Formula  Symmetry  System  Method  Remark  Result  experimental value
Fe3B4  Immm  -  r²SCAN  -  net spin moment 0.00 Bohr magnetons per atom  -
Hf3FeN  Cmcm  -  r²SCAN  -  net spin moment 0.00 Bohr magnetons per atom  -
BaAgO2  P4/mmm  -  r²SCAN  -  elongation of the equilibrium morphology 1; Wulff shape flatness 1.087; Wulff area fraction of the main facet family 43 %; Wulff-averaged surface energy 0.80 J m⁻²; formation energy ΔE_f for a 5 nm crystallite -1.516 eV per atom; sphericity of the equilibrium crystal shape 0.96  -
Cs2CoSiO4  Cmc2_1  -  r²SCAN+U  -  E_f -2.26 eV per atom  -
Fe7Ga  I4/mmm  (112)-oriented surface  r²SCAN  -  work function 4.14 eV  -
Ag16ScGa7B8S32  I-4  (102)-oriented surface  r²SCAN  -  surface energy 0.41 J m⁻²  -
Cu2O(SO4)  C2/m  -  r²SCAN  -  highest magnetic moment on any atom 0.65 μB; saturation magnetization 0.00 T; energy gain of the FM state over the most stable alternative spin configuration -12 meV per magnetic atom  ordered moment = 0.86 μB (monoclinic dolerophanite, for Cu, 1.5 K, neutron powder diffraction); CuS0.5O2.5 (alloy, C2/m): saturation moment per atom = 0.0575 μB (along b, 1.5 K, neutron diffraction)
Cu8AuGa7O16  P1  -  r²SCAN  -  E_f -1.23 eV per atom  -
pyrochlore lutetium stannate  -  (110)-oriented surface  r²SCAN  -  surface energy 2.03 J m⁻²  -
CdP4  P21/c  -  r²SCAN  -  mean atomic volume 20.7 Å^3/atom  volume = 20.67 Å³/atom (diffraction)
Fe3Ga2Si4  Cmcm  -  r²SCAN  -  ρ 6.31 g cm⁻³; decomposition energy (negative if stable) 90 meV atom⁻¹; crystal binding energy relative to isolated atoms 4.40 eV per atom; DOS at E_F 0.20 per eV per atom  -
Sc2TeO6  P321  (01-11) surface  r²SCAN  may be polar  surface energy 1.35 J m⁻²  -